Within r2SCAN meta-GGA, Cl substituting for Te in wurtzite ZnTe (P63mc) (1 in 18) (remark: doubtful: it includes the strain energy of another functional's geometry) is found to have a ΔE_sub of 0.95 eV.

ordered SrZr₀.₂₅Ti₀.₇₅O₃ (Im3̄m, No. 229) was studied in rigid-ion Morse (force field) (remark: doubtful: the cell and its end members may not have kept one structure), where its energy of mixing ΔE_mix (reference states: SrTiO₃ and SrZrO₃, both in space group Pm3̄m) equals 2.156 meV/atom.

A neutral B-site vacancy in calcite-type gallium borate (40-atom cell, chemical potentials of the pure elements) was studied in PET-OMat-S (machine-learned potential), where its defect formation energy equals 10.21 eV.

A neutral Sr-site vacancy in cubic STO (40-atom cell, chemical potentials of the pure elements) was studied in r²SCAN+rVV10 (remark: doubtful: it includes the strain energy of another functional's geometry), where its defect formation energy equals 9.84 eV.

A neutral Te-site vacancy (site 2 of 3) in ordered MoS₀.₅Te₁.₅ (P3m1, No. 156) (24-atom cell, chemical potentials of the pure elements) was studied in DFT-LDA (remark: doubtful: it includes the strain energy of another functional's geometry), where its defect formation energy equals 2.77 eV.

CuBiOTe(100) (P4/nmm, No. 129) (8.1 Å slab) was studied in PET-OMat-S (machine-learned potential), where its γ_surf equals 0.29 J m-2.

LaSO(110) (Cmce, No. 64) (5.4 Å slab) was studied in PBE0@PBE, where its E_vac − E_CBM equals 1.02 eV.

An atomically thin sheet of SnPtSe₄ (C2/m, No. 12) (thickness 1 layer) was studied in DFT (PBE), where its E_vac − E_CBM equals 4.51 eV.

The (0001) surface of beta-Ge3N4 (P63/m) (7.7 Å film) was studied in revPBE+D3(BJ), where its E_vac − E_CBM equals 5.01 eV.

Within DFT-LDA, cubic barium tin oxide (Pm3̄m, No. 221) is found to have a shear modulus (VRH average) of 105.0 GPa, an isotropic Young's modulus in the Voigt–Reuss–Hill (VRH) scheme of 260.4 GPa, an elastic modulus C11 of 308.6 GPa, an elastic modulus C12 of 95.57 GPa, an elastic modulus C44 of 104.1 GPa and a Voigt-Reuss-Hill Poisson ratio ν_VRH of 0.239. Experimentally, it has a shear modulus of 99.9 GPa (ceramic, 298 K, 95% dense), a Young's modulus of 244 GPa (powder, ultrasonic pulse-echo) and a Poisson's ratio of 0.22 (cubic, ceramic).

ordered W₀.₆Mo₀.₄ (Fmmm, No. 69) was studied in r2SCAN meta-GGA, where its V/N equals 15.8 A^3/atom.

Within DFT (PBEsol), Cr substituting for V in VZn3 (Pm-3m) (1 in 8) (remark: doubtful) is found to have a maximum atom-resolved spin moment of 0.975 Bohr magnetons.

Ru₂Ir(001) (C2/m, No. 12) (18.7 Å slab) was studied in vdW-DF-cx, where its electronic density of states near the Fermi level (within about 0.2 eV) equals 1.017 states/eV per atom.

A sheet of TiVTe4 (P2/m) (1 layer) was studied in PBE+D3(BJ), where its average distance from each atom to its closest neighbor equals 2.720 Å, its out-of-plane distance between the outermost atoms equals 3.561 Å, its length of lattice vector a equals 3.629 Å and its lattice constant b equals 6.209 Å.

A Hf atom occupying a Ti lattice site in TiWO₅ (Pmc2₁, No. 26) (1 out of 4) was studied in DFT (PBEsol), where its length of lattice vector a equals 3.493 Å, its lattice constant b equals 5.487 Å, its lattice constant c equals 12.05 Å, its average distance from the impurity site to the 5 nearest atoms equals 2.012 Å and its change in average atomic volume equals 3.063 %.

Within DFT (PBEsol), V₂TaMoC₄ (C2/m, No. 12) is found to have a length of lattice vector a of 9.943 Å, a lattice constant b of 3.011 Å and a lattice constant c of 5.254 Å.

Within PBE+D3(BJ), a P atom occupying a Te lattice site in tetradymite-type Sb₂SeTe₂ (R3̄m, No. 166) (biaxial ε_∥ = +2% on (0001), 7.14% P) is found to have a length of lattice vector a of 4.272 Å, a lattice constant c of 28.31 Å, an average distance from the impurity site to the 3 nearest atoms of 2.659 Å and a change in average atomic volume of -1.218 %.

Within DFT (PBE), a Zn atom occupying an Al lattice site in ordered AlAs₀.₇₅P₀.₂₅ (P4̄3m, No. 215) (1 out of 16) (remark: doubtful) is found to have a ΔE_sub of 1.24 eV.

Within DFT-LDA, Mn₂CdSi(110) (P4/mmm, No. 123) (7.7 Å slab) is found to have a WF of 4.53 eV.

anosovite-type tantalum(V) nitride(001) (5.2 Å slab) was studied in DFT (PBE), where its γ_surf equals 1.78 J m-2.

Within DFT (PBEsol), In4AlAs5 (I-4m2) (remark: doubtful: the gap is so narrow that the bands may be crossed or inverted) is found to have a calculated minimum direct band gap of 0.096 eV.

Within DFT (PBEsol), L10 NiFe is found to have a total magnetic moment per atom of 1.58 μB/atom. When Fe0.5Ni0.5 (alloy, Fm-3m) is measured, the saturation moment per atom is 1.56 μB (single crystal, 300 K, disordered, volume magnetization).

ordered InAs₀.₂₅Sb₀.₇₅ (P4̄3m, No. 215) was studied in DFT (PBEsol), where its formation enthalpy equals -0.09 eV/atom.

Within PET-OMat-S (machine-learned potential), the (100) surface of Cu3SbSe4 (I-42m) (11.3 Å film) (remark: doubtful: the cell's symmetry or starting geometry may have kept it from a lower structure) is found to have a γ_surf of 0.67 J m-2.

Within revPBE, Zr₂Mo₂S₇Br (Cm, No. 8) (dopants far apart) (remark: doubtful) is found to have an electronic density of states near the Fermi level (within about 0.4 eV) of 0.364 states/eV per atom.

Ca₃As₂O₈ (R3̄m, No. 166) was studied in DFT (PBEsol), where its formation enthalpy equals -2.27 eV/atom. As measured, Ca3As2O8 (R3c) has a formation enthalpy of -3298.7 kJ/mol (single crystal, 298 K).

Within DFT (PBEsol), Sc₂Al₃InN₆ (C2/m, No. 12) is found to have a formation enthalpy of -1.15 eV/atom.

Within HSE06@PBE, the (11-20) surface of wurtzite ZnS (P63mc) (7.7 Å film) is found to have an ionization potential of 7.05 eV. As measured, ZnS (phase not stated) has an ionisation energy of 7.5 eV.

A sheet of TaMoSe4 (Pmmn) (2 layers) was studied in PBE+D3(BJ), where its energy of cleavage equals 0.61 J m-2.

Within DFT (PBE), ordered LiZnP₀.₅As₀.₅(112̄0) (R3m, No. 160) (8.3 Å slab) is found to have an E_vac − E_CBM of 2.92 eV.

Within HSE06@PBE, a neutral S-site vacancy (site 1 of 3) in ordered W₀.₅Mo₀.₅S₀.₇₅Se₁.₂₅ (Pm, No. 6) (cell size N_atoms = 24) is found to have a calculated maximum gap around the Fermi energy of 1.111 eV and a calculated E_gap (HOMO-LUMO) of 1.111 eV.

Within HSEsol, a neutral O-site vacancy (site 4 of 6) in ordered Li₂CdSi₀.₅Ge₀.₅O₄ (Pm, No. 6) (cell size N_atoms = 32) is found to have a calculated maximum gap around the Fermi energy of 3.621 eV and a calculated E_gap (HOMO-LUMO) of 3.621 eV.